[BLYP] β-strontium orthosilicate (P2_1/c), Rh-for-Sr substitution (Rh_{Sr}) (17-fold site), 1/8 substitution: net μ_spin per cell = 3 μB, maximum site-projected spin moment = 2.226 μB
[PET-OMAD-S (machine-learned potential)] ordered Hg0.5Zn0.5O (I-42d), (110)-oriented surface, 3.5 Å slab: specific surface energy = 0.47 J m-2
[HSE12] magnesium germanium nitride (MgGeN2) (P2_1/c): calculated VBM–CBM gap = 4.28 eV; vs experimental value: MgGeN2 (Pna21): band gap = 4.28 eV (film, optical transmittance)
[MACE-MPA-0 (machine-learned potential)] ordered Ba0.5Ca0.5Au (P4/mmm): elastic constant C44 = 14.98 GPa, Poisson's ratio from the Hill-averaged bulk and shear moduli = 0.289, isotropic aggregate V_P = 2.625 km/s, transverse elastic wave velocity in the polycrystal = 1.431 km/s, elastic-constant Debye temperature T_D = 155.8 K
[hybrid DFT (HSE06)] RbLi2F3 (I4/mmm), (100)-oriented surface, 3.8 Å slab: calculated minimum vertical band gap = 7.474 eV
[SevenNet-0 (machine-learned potential)] Ba3Sr2CaO6 (P-62m): cell volume per atom = 19.1 Å³/atom
[hybrid DFT (HSE06)] cubic gallium(III) nitride, Mn-for-Ga substitution (Mn_{Ga}), 1/16 substitution (remark: doubtful: it includes the strain energy of another functional's geometry): substitutional energy = 2.11 eV
[DFT (r2SCAN)] ilmenite-type magnesium metasilicate, Pb-for-Si substitution (Pb_{Si}), 1/8 substitution: lattice constant a = 4.832 Å, lattice constant c = 13.63 Å, mean dopant-site bond length (CN = 6) = 2.111 Å, volume change per atom = 4.884 %